We ran PBE+U on AuFeV2O8 in P21/m and found that its lattice constant a is 6.546 Å, its lattice constant b is 3.794 Å, its lattice constant c is 12.25 Å and its β of the conventional cell is 105.5 °. When KCdI3 in Pm-3m is calculated with r²SCAN (remark: without LO-TO splitting), the top optical phonon is 115 cm⁻¹. We ran GGA-PBE on Ag3Cu2CoSn2 in R3m and found that its density of states within about 0.2 eV of the Fermi level is 0.552 states/eV per atom, its spin polarisation near the Fermi level is -51.78 % and its largest spin moment on one atom is 1.463 μB. We ran GGA-PBE on Ag2S (silver(I) sulfide) in Pn-3m (remark: without LO-TO splitting) and found that its top optical phonon is 349 cm⁻¹. We ran r2SCAN+D4 on In2BSb3 in Imm2 (uniaxially strained by +2.4% along [001]) and found that its calculated band gap is 0.0 eV. We ran GGA-PBE on rutile titania in P4_2/mnm (-3% isotropic strain within the (001) plane) (remark: doubtful) and found that its mean electron mass is 0.88 electron masses. As measured, unstrained TiO2 (anatase, I41/amd) has an electron mass of 1 m_e (single crystal). When 3R-molybdenum(IV) sulfide in R3m (at a pressure of 4 GPa) is calculated with PBE+D3(BJ), the lowest optical phonon at the zone centre (negative if imaginary) is 295.8 cm⁻¹. We ran rVV10 on PbBr2 in P-3m1 and found that its calculated band gap is 2.1 eV. In the lab, PbBr2 (Pnma) shows a band gap of 4.1 eV (8 K, two-photon excitation spectroscopy). We ran GGA-PBE on La2AgInSb4 in P-4m2 (at a pressure of 3 GPa) and found that its volume is 27 Å³ per atom. When Fe2SSe in P4mm is calculated with r²SCAN (remark: doubtful: it includes the strain energy of another functional's geometry), the energy of formation is -0.2 eV per atom. When K5AuPSb in P63mc is calculated with PET-MAD-S 1.6+D3(BJ) (machine-learned potential), the volume is 35 Å³ per atom. When ZrSeS in P3m1 (on the lattice of SnSeS) is calculated with LDA (VWN), the calculated band gap is 0.6 eV. As measured, ZrSeS (P-3m1) has a band gap of 1.46 eV (single crystal, n-type, approximate). We ran GFN1-xTB (tight binding) on zinc-blende SnGe and found that its bulk modulus is 65 GPa. When PtPd3SiGe3 in Pm is calculated with vdW-DF2, the energy of formation is -0.3 eV per atom. We ran GGA-PBE on Mg3Zn5O8 in Amm2 and found that its energy of formation is -1.9 eV per atom. We ran GGA-PBE on Al3As2Sb in P3m1 (-3% isotropic strain within the (11-20) plane) and found that its calculated band gap is 0.4 eV.